DFT results

Experimentally, SnGeS3 (P21/c) has a band gap of 2.23 eV. Calculations on SnGeS3 (P2_1/c, monoclinic) with HISS yield a computed widest gap in the density of states around EF of 2.513 eV and a computed ε(lowest unoccupied) − ε(highest occupied) of 2.513 eV.
With MS2, we obtain for ZrTa4Nb3N8 (P3m1, trigonal) (remark: doubtful) a density of states within about 0.4 eV of the Fermi energy of 0.243 states/eV per atom.
With hybrid DFT (HSE06), we obtain for a Sr6Sb3O2(101) slab (I4/mmm, tetragonal) (9.7 Å film) a computed energy band gap of 0.00 eV.
Calculations on a 2D sheet of LaI3 (Cmcm, orthorhombic) (3 layers) with HSE06+D3(BJ) yield an EA of 3.76 eV.
With DFT (LDA), we obtain for a Mg2ZnS2Se(110) slab (Cmc2_1, orthorhombic) (12.0 Å film) an EA of 3.69 eV.
With HSE12s, we obtain for Nb substituting for Ta (14-fold site) in Zr2Ta3Ge4 (P21/c) (1 in 12) a density of states within about 0.4 eV of the Fermi energy of 0.307 states/eV per atom.
With DFT-PBEsol, we obtain for a neutral vacant I site (Va_I) (site 2 of 3) in Na4AgI5 (R-3m, rhombohedral) (30-atom cell, from the pure elements) a ΔEf of 3.59 eV.
Calculations on a neutral vacant Te site (Va_Te) (site 4 of 5) in MgHg3ZnTe5 (Cm, monoclinic) (30-atom cell) with HISS yield a computed widest gap in the density of states around EF of 0.922 eV and a computed ε(lowest unoccupied) − ε(highest occupied) of 0.922 eV.
With DFT-PBEsol, we obtain for Ga4BNP4 (Cm, monoclinic) a harmonic mean of the directional hole effective masses of 0.235 m₀, a GH of 65.62 GPa, an E_VRH of 163.1 GPa, a νH of 0.243 and a polycrystalline longitudinal sound velocity of 6.658 km s⁻¹.
Calculations on Hf substituting for Cd in stannite Cu2CdSiTe4 (I-42m) (1 in 4) with DFT (r2SCAN) yield a substitution energy of 1.06 eV.
With AM05, we obtain for a neutral Mg-on-Al antisite (Mg_Al) in MgGa2Al2 (I4/mmm, tetragonal) (45-atom cell) (remark: doubtful) a density of states within about 0.4 eV of the Fermi energy of 0.287 states/eV per atom.
With N12, we obtain for Sn4Ge4SeSTe6 (P-1, triclinic) a formation enthalpy of -0.15 eV/atom.